Simulation summary

According to DFT (r2SCAN), orthorhombic HgTa3S6 (Cmcm, No. 63) has a mean atomic volume of 22.0 Å³/atom.
According to DFT (PBE), trigonal Ba3As2 (P-3m1, No. 164) has a mean atomic volume of 38.5 Å³/atom.
At the r2SCAN+U level, rhombohedral LiMnFeF6 (R3, No. 146) shows a mean atomic volume of 11.9 Å³/atom.
According to r2SCAN+U, PbFe2Si2O8 (P-3) has a mean atomic volume of 14.8 Å³/atom.
According to DFT (r2SCAN), rhombohedral Ba2HfZrO6 (R-3m, No. 166) has a mean atomic volume of 14.7 Å³/atom.
At the DFT (r2SCAN) level, tetragonal BaSi3 (I4/mmm, No. 139) (nonmagnetic calculation) shows a mean atomic volume of 22.3 Å³/atom.
According to r2SCAN+rVV10, tetragonal MnGaGe (P4/nmm, No. 129) has a mean atomic volume of 15.4 Å³/atom.
According to DFT (r2SCAN), rhombohedral MgNiO3 (R-3, No. 148) (nonmagnetic calculation) has a mean atomic volume of 9.3 Å³/atom.
At the DFT (r2SCAN) level, tetragonal Fe2As (P4/nmm, No. 129) shows a mean atomic volume of 13.0 Å³/atom. In experiments on it, the volume is 13.10 Å³/atom (diffraction).
At the DFT (PBE) level, hexagonal TmOs2 (P63/mmc, No. 194) shows a mean atomic volume of 17.7 Å³/atom.
According to r2SCAN+U, trigonal YbCrTeO6 (P-31c, No. 163) has a mean atomic volume of 12.0 Å³/atom.
At the r2SCAN+U+rVV10 level, Rb2CrF4 (P21/c) shows a mean atomic volume of 18.2 Å³/atom.
At the DFT (r2SCAN) level, hexagonal ScFe6Sn6 (P6/mmm, No. 191) shows a mean atomic volume of 17.1 Å³/atom.
According to r2SCAN+rVV10, KPSe2S (Immm) has a mean atomic volume of 27.7 Å³/atom.
According to r2SCAN+rVV10, Cu2WSe4 (I-42m) has a mean atomic volume of 23.5 Å³/atom.
At the DFT (PBE) level, Cs3AcCl6 (P21/c) shows a mean atomic volume of 43.4 Å³/atom.
According to DFT (r2SCAN), monoclinic Rh2BiSb (P21/m, No. 11) has a mean atomic volume of 19.6 Å³/atom.
According to r2SCAN+U+rVV10, tetragonal K2VCl6 (I4/mmm, No. 139) has a mean atomic volume of 24.8 Å³/atom.
At the r2SCAN+U level, orthorhombic ZnFeSiO4 (Imma, No. 74) shows a mean atomic volume of 9.8 Å³/atom.
At the DFT (r2SCAN) level, triclinic La3Fe2Mo2O12 (P1, No. 1) shows a mean atomic volume of 12.7 Å³/atom.
At the DFT (PBE) level, MnF3 (Pm-3m) shows a mean atomic volume of 14.4 Å³/atom. Experimentally, MnF3 (C2/c) has a volume of 12.55 Å³/atom (diffraction).
At the hybrid DFT (HSE06) level, matlockite-type SrBrF (P4/nmm, No. 129) shows a mean atomic volume of 22.2 Å³/atom.
According to DFT (r2SCAN), orthorhombic Ti3ZnGa3Al3 (Amm2, No. 38) has a mean atomic volume of 15.2 Å³/atom.
According to r2SCAN+rVV10, triclinic LiOH (P1, No. 1) has a mean atomic volume of 7.6 Å³/atom. In experiments on LiOH (P4/nmm), the volume is 9.08 Å³/atom (diffraction).
According to hybrid DFT (HSE06), orthorhombic GaAlN2 (Pna21, No. 33) has a mean atomic volume of 10.9 Å³/atom.
According to DFT (PBE), tetragonal ZrOF2 (P4/mmm, No. 123) has a mean atomic volume of 17.8 Å³/atom.
At the DFT (r2SCAN) level, tetragonal HfNF (P4/nmm, No. 129) shows a mean atomic volume of 10.1 Å³/atom.
At the DFT (r2SCAN) level, tetragonal NpNiB4 (I4/mmm, No. 139) shows a mean atomic volume of 10.1 Å³/atom.
At the DFT (r2SCAN) level, orthorhombic FeIr2 (Immm, No. 71) shows a mean atomic volume of 13.6 Å³/atom.
At the r2SCAN+U level, tetragonal MgV3O4 (I4/mmm, No. 139) shows a mean atomic volume of 9.9 Å³/atom.
According to DFT (PBE), monoclinic TlAg5Te3 (P21/m, No. 11) has a mean atomic volume of 26.0 Å³/atom.
According to r2SCAN+U, Cr2O3F (P1) has a mean atomic volume of 9.9 Å³/atom.